{"compound": "AlP", "space_group": "Pm-3n", "method": "r²SCAN", "electronic permittivity by r2SCAN": 5.98, "measured": "AlP (F-43m): electronic permittivity = 7.54"}
{"compound": "HgCuSi3P5", "space_group": "C2", "method": "r²SCAN", "electronic permittivity by r2SCAN": 12.46}
{"compound": "cristobalite-like BPO4", "method": "r²SCAN", "electronic permittivity by r2SCAN": 2.56, "measured": "electronic permittivity = 2.7 (tetragonal I-4, single crystal, in the basal plane, 300 K, FTIR reflectivity)"}
{"compound": "Nb3YO6", "space_group": "P6322", "method": "r²SCAN", "electronic permittivity by r2SCAN": 8.31}
{"compound": "BiAlB2O6", "space_group": "C2", "method": "r²SCAN", "electronic permittivity by r2SCAN": 3.22}
{"compound": "NbRbSe2", "space_group": "R3m", "method": "r²SCAN", "electronic permittivity by r2SCAN": 11.45}
{"compound": "SiI2", "space_group": "P63/m", "method": "r²SCAN", "electronic permittivity by r2SCAN": 3.29}
{"compound": "PbSnI6", "space_group": "P-3m1", "method": "r²SCAN", "electronic permittivity by r2SCAN": 4.41}